DFT results

r²SCAN gives trigonal KBaCu (P3̄m1, trigonal) a bulk modulus K of 9 GPa. r2SCAN+U gives triclinic CoSeO₄·5H₂O (P1̄, triclinic) a bulk modulus K of 35 GPa. r²SCAN predicts that Ca2Au2Al (C2/c) has a bulk modulus K of 59 GPa. r2SCAN+rVV10 gives trigonal CdPdTeO₆ (P3̄1c, trigonal) a bulk modulus K of 138 GPa. r2SCAN+rVV10 gives monoclinic GdZrF₇ (P2₁, monoclinic) a bulk modulus K of 30 GPa. r²SCAN gives orthorhombic Ti₃CSb (Cmcm, orthorhombic) a bulk modulus K of 144 GPa. r2SCAN+U gives monoclinic V₁₂O₂₉ (C2/m, monoclinic) a bulk modulus K of 81 GPa. r2SCAN+U+rVV10 gives orthorhombic CrO(PO₄) (Pnma, orthorhombic) a bulk modulus K of 50 GPa. r2SCAN+rVV10 gives Zn5TeSe4 (I-4) a bulk modulus K of 64 GPa. r²SCAN gives tetragonal Hf₂ZrSi₂ (P4/mbm, tetragonal) a bulk modulus K of 145 GPa. r²SCAN gives orthorhombic TaVP (Pnma, orthorhombic) a bulk modulus K of 241 GPa. r²SCAN gives monoclinic Hf₅TiC₆ (C2/m, monoclinic) a bulk modulus K of 245 GPa. r²SCAN predicts that tetragonal Fe₃Ni₄Al (I4/mmm, tetragonal) has a bulk modulus K of 185 GPa. r²SCAN gives β-V₂O(PO₄) (I4₁/amd, tetragonal) a bulk modulus K of 178 GPa. r²SCAN predicts that CrP4 (C2/c) has a bulk modulus K of 96 GPa. In experiments on it, the bulk modulus is 132.3 GPa (powder, X-ray diffraction in a diamond anvil cell). r2SCAN+rVV10 gives orthorhombic Ac₂Ge₂Te (Cmmm, orthorhombic) a bulk modulus K of 58 GPa. r²SCAN predicts that FeCo4Al (C2/m) has a bulk modulus K of 179 GPa. r²SCAN gives V3WMo (C2/m) a bulk modulus K of 232 GPa. r²SCAN predicts that parawollastonite (calcium metasilicate) (P2₁/c, monoclinic) has a bulk modulus K of 103 GPa. In experiments on CaSiO3 (cubic perovskite, Pm-3m), the bulk modulus is 236 GPa (300 K, isothermal, third-order Birch-Murnaghan fit, P-V equation of state). r²SCAN gives C40 vanadium disilicide a bulk modulus K of 188 GPa. In experiments on VSi2 (P6422), the bulk modulus is 167.2 GPa (single crystal, Hill average of measured single-crystal elastic constants). r²SCAN predicts that tetragonal ThHg₂Sn (P4/mmm, tetragonal) has a bulk modulus K of 74 GPa. r²SCAN predicts that hexagonal nickel nitride (P6₃22, hexagonal) has a bulk modulus K of 222 GPa. r2SCAN+rVV10 gives Ag2Al2SeS3 (C2) a bulk modulus K of 69 GPa. r²SCAN predicts that CaZnOS (P63mc) has a bulk modulus K of 78 GPa. r²SCAN gives ThPt (Cmcm) a bulk modulus K of 130 GPa. r²SCAN predicts that Zr4CN3 (R-3m) has a bulk modulus K of 253 GPa. r²SCAN predicts that tetragonal Ti₂CuSb₃ (P4̄m2, tetragonal) has a bulk modulus K of 101 GPa. r²SCAN predicts that YVO4 (I41/amd) has a bulk modulus K of 139 GPa. Measurements on it find a bulk modulus of 130 GPa (powder, high-pressure X-ray diffraction in nitrogen). r²SCAN gives hexagonal potassium tetrasilicate (P6₃/m, hexagonal) a bulk modulus K of 101 GPa. r²SCAN gives SrNb4O6 (P4/mmm) a bulk modulus K of 207 GPa. r²SCAN predicts that tetragonal Fe₁₅GaGe₄ (P4/mmm, tetragonal) has a bulk modulus K of 166 GPa. r²SCAN gives triclinic Cu₄P₃Se₄ (P1̄, triclinic) a bulk modulus K of 41 GPa.